When La2FeRhSi2 (No. 115) is calculated with r2SCAN meta-GGA, the formation energy is -0.7 eV per atom. When NiAs-type FeSb (P63/mmc) is calculated with r2SCAN meta-GGA, the formation energy is 0.1 eV per atom. When it is measured, the formation enthalpy is -10 kJ/mol. When gamma-Fe2SiO4 is calculated with r2SCAN+U, the formation energy is -2.2 eV per atom. Experiment gives it a formation enthalpy of -1472 kJ/mol (298.15 K). When Hf2TiO6 (P42/mnm) is calculated with r2SCAN+rVV10, the formation energy is -3.6 eV per atom. When BaAl3Si (No. 107) is calculated with r2SCAN meta-GGA, the formation energy is -0.3 eV per atom. When In2SiO5 (I41/amd) is calculated with r2SCAN meta-GGA, the formation energy is -2.2 eV per atom. When GaAsSe (No. 62) is calculated with rev-vdW-DF2, the formation energy is -0.4 eV per atom. When perovskite BaZrS3 (No. 62) is calculated with r2SCAN+rVV10, the formation energy is -2.2 eV per atom. When LuPtSn (No. 189) is calculated with r2SCAN meta-GGA, the formation energy is -1.1 eV per atom. When Sr2PtGa (Amm2) is calculated with r2SCAN meta-GGA, the formation energy is -0.7 eV per atom. When KAg2AsO4 (No. 121) is calculated with HSEsol, the formation energy is -1.1 eV per atom. We ran r2SCAN meta-GGA on VIr2 (I41/amd) and found that its formation energy is -0.5 eV per atom. When Pb2IClF2 (P4mm) is calculated with r2SCAN+rVV10, the formation energy is -1.9 eV per atom. We ran r2SCAN meta-GGA on CaZnSi (No. 194) and found that its formation energy is -0.5 eV per atom. We ran r2SCAN+rVV10 on Ca3Au2Bi (No. 164) and found that its formation energy is -0.9 eV per atom. We ran r2SCAN meta-GGA on ScZn12 (No. 139) and found that its formation energy is -0.2 eV per atom. We ran HSE06+D3 on Bi3InSe6 (No. 160) and found that its formation energy is -0.5 eV per atom. When Cu6ScO8 (No. 225) is calculated with r2SCAN+U, the formation energy is -1.3 eV per atom. We ran r2SCAN meta-GGA on Hf3NiO (No. 63) and found that its formation energy is -1.4 eV per atom. We ran r2SCANh on CdInAlSe4 (No. 82) and found that its formation energy is -0.9 eV per atom. When Cs2Rh2Sn (No. 166) is calculated with r2SCAN+rVV10, the formation energy is -0.1 eV per atom. When antifluorite Li2S is calculated with r2SCAN+rVV10, the formation energy is -1.5 eV per atom. Experiment gives it a formation enthalpy of -106.9 kcal/mol (298 K). When SrO3 (No. 41) is calculated with r2SCAN+rVV10, the formation energy is -1.6 eV per atom. When ZnSc2O4 spinel is calculated with r2SCANh, the formation energy is -3.2 eV per atom.